{"compound": "aluminum", "space_group": "I4/mmm, No. 139", "system": "substitutional ruthenium dopant, 6.25% Ru", "method": "TM", "DOS within ~0.4 eV of E_F [states/eV per atom]": 0.443}
{"compound": "Mo1 W5", "space_group": "P4/mmm, No. 123", "system": "(110) facet, 6.7 Å film", "method": "r²SCAN+SOC", "vacuum work function [eV]": 4.9}
{"compound": "Pt6 Sb1 Zn1", "space_group": "P4/mmm, No. 123", "system": "neutral platinum vacancy (next to 8 Pt, 2 Sb and 2 Zn), 32-atom cell, from the pure elements", "method": "GGA-PBEsol", "ΔE_f [eV]": 1.0}
{"compound": "C3 N2 Zr6", "space_group": "C2/m, No. 12", "system": "(110) facet, 14.1 Å film", "method": "SG4", "vacuum work function [eV]": 2.7}
{"compound": "Se1 Zr3", "system": "(110)-cut slab, about 8 Å thick, with Ti for the outermost Zr", "method": "HSE", "magnetic moment [Bohr magnetons per atom]": 0.5}
{"compound": "Hf1 Mg3 Mn1 N6 Ti1", "space_group": "C2, No. 5", "method": "PBEsol+SOC", "computed band-gap energy [eV]": 0.2}
{"compound": "Mg8 Pd2 Sn3", "space_group": "Cmmm, No. 65", "system": "(100) facet, 8.7 Å film", "method": "HSE", "remark": "doubtful: it includes the strain energy of another functional's geometry", "E_surf [J m⁻²]": 0.5}
{"compound": "cadmium tin phosphide chalcopyrite", "experiment": "band gap 1.17 eV (chalcopyrite)", "method": "HSE", "computed widest band gap in the vicinity of the Fermi level [eV]": 1.170, "computed HOMO-LUMO gap [eV]": 1.170}
{"compound": "P2 Se4 Zr5", "space_group": "C2/m, No. 12", "system": "lead-for-zirconium substitution (site 1 of 3), 1 in 15", "method": "r²SCAN+D3(BJ)", "length of lattice vector a [Å]": 6.439, "b [Å]": 3.717, "unit-cell edge length c [Å]": 19.59, "average distance from the dopant site to its 6 nearest neighbors [Å]": 2.945, "change in cell volume per atom [%]": 2.494}
{"compound": "Cd2 Hg1 O3", "space_group": "Cm, No. 8", "method": "r²SCAN", "computed HOMO-LUMO gap [eV]": 0.000}
{"compound": "copper antimony disulfide", "space_group": "C2/c, No. 15", "experiment": "CuSbS2 (Pnma): formation enthalpy -126.9 kJ/mol (powder, 298 K, EMF with a Cu+ solid electrolyte)", "method": "GGA-PBEsol", "heat of formation [eV per atom]": -0.2}
{"compound": "Ag1 Al7", "space_group": "P4/mmm, No. 123", "system": "neutral aluminum self-interstitial, 32-atom cell, Al-rich", "method": "r²SCAN", "remark": "doubtful", "ΔE_f [eV]": 2.5}
{"compound": "Ba4 Ca2 Pb1 S2 Se6 Sr1", "space_group": "P1, No. 1", "method": "HSE", "mean atomic volume [Å^3/atom]": 31}
{"compound": "Al1 B2 Ir5 Mg2", "space_group": "P4/mbm, No. 127", "system": "neutral antisite magnesium on the aluminum sublattice, 40-atom cell", "method": "vdW-DF3-opt1", "DOS within ~0.4 eV of E_F [states/eV per atom]": 0.326}
{"compound": "w-boron nitride", "system": "chlorine-for-nitrogen substitution, 2.78% Cl", "method": "GGA-PBEsol", "remark": "doubtful: the cell's symmetry or starting geometry may have kept it from a lower structure", "net spin magnetic moment per cell [μ_B]": 0.121, "largest local spin magnetic moment μ_spin [μ_B]": 0.012}
{"compound": "InNiBi", "space_group": "F-43m", "system": "(110) surface, 11.2 Å film", "method": "r²SCAN", "E_surf [J m⁻²]": 0.6}